| Crystal | Space group | System | Theory | Remark | Result | experiment |
|---|---|---|---|---|---|---|
| MgFe2O4 | I41/amd | -1.6% strain applied along the [100] axis | PBEsol | - | lattice parameter c 8.675 angstrom; crystal density 4.459 g/cm^3; average nearest-neighbor distance ⟨dNN⟩ 1.984 angstrom; minimum first-shell distance around O 1.976 angstrom; maximum distance from O to its first-shell neighbors 2.062 angstrom; ⟨ε⊥⟩ 0.467 % | unstrained MgFe2O4 (spinel, Fd-3m): density = 4.52 g/cm³ (given as specific gravity) |
| NaCdP | P63mc | - | r2SCAN | - | ΔHf -0.37 eV per atom | - |
| TaMo2CN2 | Amm2 | - | MACE-MPA-0 (machine-learned potential) | - | minimum optical phonon frequency ω_min at the Γ point (imaginary modes negative) 131.4 cm⁻¹ | - |
| fcc Ag | - | - | r2SCAN | - | electronic density of states near the Fermi level (within about 0.2 eV) 0.258 states/eV per atom; Fermi velocity averaged over the Fermi surface 14.71 10⁵ m/s; Voigt–Reuss–Hill shear modulus 29.94 GPa; isotropic Young's modulus in the Voigt–Reuss–Hill (VRH) scheme 82.02 GPa; elastic stiffness coefficient c11 126.0 GPa; elastic stiffness coefficient c12 94.24 GPa | shear modulus = 30.3 GPa (fcc), Young's modulus = 80 GPa (bulk), C11 = 122 GPa (cubic, single crystal, 298 K, adiabatic), C12 = 91.5 GPa (single crystal, 293 K, ultrasonic) |
| HfZr2TiSi4 | Pm | +2.4% equibiaxial strain in (100), other strain components zero | PBEsol | - | average nearest-neighbor distance ⟨dNN⟩ 2.592 angstrom; minimum first-shell distance around Zr 2.707 angstrom; maximum distance from Zr to its first-shell neighbors 2.956 angstrom | - |
| PbTi2SnO6 | P4/mmm | - | SCAN | - | directionally averaged hole effective mass (harmonic mean) 0.415 m_e | - |
| ZrTiN2 | P4/mmm | - | SevenNet-0 (machine-learned potential) | - | ΔHf -1.69 eV per atom | - |
| Zn2SeTe | R3m | biaxially strained by +1.5% in the (0001) plane | PET-OMat-S (machine-learned potential) | - | V/N 27.2 Å3/atom | - |
| ZrS2 | Pca21 | -0.75% strain applied along the [100] axis | PBEsol | - | CBM effective mass 0.86 m_e | - |
| CdPbS2 | P-4m2 | - | PBE | - | minimum optical phonon frequency ω_min at the Γ point (imaginary modes negative) 41.93 cm⁻¹ | - |
| CdHgZr2S6 | R32 | -1.6% biaxial strain in the (0001) plane | PBEsol | - | CBM effective mass 0.39 m_e | - |
| PdNi | P-3m1 | - | PBE | - | unit cell dimension a 2.693 angstrom; lattice parameter c 8.522 angstrom; crystal density 10.24 g/cm^3; average nearest-neighbor distance ⟨dNN⟩ 2.535 angstrom | - |
| WMo3S8 | P-6m2 | - | PET-OMat-S (machine-learned potential) | doubtful: it includes the strain energy of another functional's geometry | ΔHf -0.86 eV per atom | - |
| KNaLi2Se2 | P4mm | biaxially strained by +1% in the (001) plane | GW (G0W0@PBE) | - | calculated Eg 3.64 eV | - |
| ScSbSeTe2 | - | free-standing 2D crystal | LDA | doubtful | valence band maximum below the vacuum level 5.81 eV | - |
| hexagonal BN | - | +3.6% strain applied along the [1-100] axis | r²SCAN+rVV10 | - | E_strain 29.54 meV per atom; uniaxial stress (+ tensile, − compressive) 29.64 GPa | - |
| TiWO5 | Pmn21 | +2% strain applied along the [010] axis | r2SCAN | - | calculated minimum direct band gap 2.481 eV | - |
| NiSi2 | Fm-3m | +3% equibiaxial strain in (111), other strain components zero | r2SCAN | - | D(EF) 0.283 states/eV per atom; Fermi velocity averaged over the Fermi surface 6.851 10⁵ m/s; E_strain 26.10 meV per atom; mean in-plane stress σ∥ (positive = tensile) 9.745 GPa | - |
| HfZrO4 | Pc | - | GW (G0W0@PBE) | - | calculated minimum direct band gap 5.745 eV | - |
| AgAu3O2 | R-3m | biaxially strained by -0.75% in the (0001) plane | TPSS | - | V/N 17.8 Å3/atom | - |
| GaS | - | free-standing 2D crystal, strained +2.4% along both in-plane axes | PBE | - | calculated Eg 1.65 eV | - |
| CaZrO3 | P4mm | - | PBE | - | minimum optical phonon frequency ω_min at the Γ point (imaginary modes negative) 75.77 cm⁻¹ | - |
| Mo3C2 | P63/mmc | - | LDA | - | electronic density of states near the Fermi level (within about 0.2 eV) 0.599 states/eV per atom | - |
| rock-salt AgCl | Fm-3m | - | vdW-DF-C09 | - | V/N 20.5 Å3/atom | volume = 21.33 Å³/atom (diffraction) |